Computed values

Calculations on Cr2NbMoN4 [P3m1] with DFT (LDA) yield a density of states within about 0.2 eV of the Fermi level of 0.490 states/eV per atom.
With TPSS, we obtain for HfNbCN [R3m] a density of states within about 0.2 eV of the Fermi level of 0.333 states/eV per atom and a mean Fermi velocity of 6.729 10⁵ m/s.
With DFT-r2SCAN, we obtain for Ir3RuGeSi3 [#146] (cell parameters taken from RuCo3GeSi3) a density of states within about 0.2 eV of the Fermi level of 0.465 states/eV per atom.
With TPSS, we obtain for MoNbTi2N4 [#156] (uniaxially strained by +1% along [1-100]) a density of states within about 0.2 eV of the Fermi level of 0.646 states/eV per atom.
Calculations on FeNbO4 [I-4m2] with vdW-DF-C09 (remark: not the ground state; doubtful) yield a density of states within about 0.2 eV of the Fermi level of 0.436 states/eV per atom and a spin polarisation near the Fermi level of -35.41 %.
Calculations on HgPtMg2 [#194] with DFT-PBE yield a density of states within about 0.2 eV of the Fermi level of 0.451 states/eV per atom.
Calculations on NiSbS2Te2 [#187] with DFT-PBEsol yield a density of states within about 0.2 eV of the Fermi level of 0.526 states/eV per atom.
With DFT-PBEsol, we obtain for CV2 [P-3m1] a density of states within about 0.2 eV of the Fermi level of 0.530 states/eV per atom and a mean Fermi velocity of 2.166 10⁵ m/s.
With PW91, we obtain for fcc Ni a density of states within about 0.2 eV of the Fermi level of 1.666 states/eV per atom, a mean Fermi velocity of 2.847 10⁵ m/s, a spin polarisation near the Fermi level of -79.30 %, a largest spin moment on one atom of 0.696 μB, a Drude plasma energy (mean over directions) of 7.048 eV and a resistivity times mean free path, ρλ (mean over directions) of 4.182 10⁻¹⁶ Ω m². In experiments on it, the ordered moment is 0.6 μB (fcc, for Ni, 0 K, neutron diffraction) and the plasma energy is 4.9 eV. In experiments on Ni (Fm-3m), the product of resistivity and mean free path is 18.3 10⁻¹⁶ Ω m² (film, 295 K, by Fuchs' model, Fuchs-Sondheimer fit of resistivity against thickness).
With DFT-PBEsol, we obtain for Ag3Co [#25] (uniaxial ε_[100] = +3%, ε⊥ = 0) a density of states within about 0.2 eV of the Fermi level of 1.050 states/eV per atom, a spin polarisation near the Fermi level of -74.99 %, a largest spin moment on one atom of 1.753 μB, an energy relative to the unstrained cell of 8.741 meV/atom and a uniaxial stress, positive in tension of 5.753 GPa.
With DFT-PBE, we obtain for ordered Ga2S1.5Te1.5 [#12] (cell parameters taken from Sb4S3Te3) a density of states within about 0.2 eV of the Fermi level of 0.392 states/eV per atom.
With DFT-PBEsol, we obtain for Ni3Mn3SbP2 [#174] a density of states within about 0.2 eV of the Fermi level of 0.730 states/eV per atom, a spin polarisation near the Fermi level of -42.08 % and a largest spin moment on one atom of 2.485 μB.
Calculations on KNaSi7 [P3m1] with r2SCAN+SOC yield a density of states within about 0.2 eV of the Fermi level of 0.185 states/eV per atom.
Calculations on a sheet of Fe2PbGeI2 (on the lattice of Al2PbGeI2) with DFT-PBEsol yield a density of states within about 0.2 eV of the Fermi level of 0.948 states/eV per atom, a spin polarisation near the Fermi level of -55.62 % and a largest spin moment on one atom of 2.725 μB.
With r2SCAN+SOC, we obtain for Ru3LaSi2 [#191] (uniaxially strained by +3% along [0001]) (remark: doubtful: it relaxed to a cell whose proportions differ from the given one's by over 8%) a density of states within about 0.2 eV of the Fermi level of 0.530 states/eV per atom, an energy relative to the unstrained cell of 8.378 meV/atom and a uniaxial stress, positive in tension of 3.307 GPa.
Calculations on Pt6FeMn [#123] with DFT-PBE yield a density of states within about 0.2 eV of the Fermi level of 0.841 states/eV per atom, a spin polarisation near the Fermi level of 0.42 % and a largest spin moment on one atom of 3.823 μB.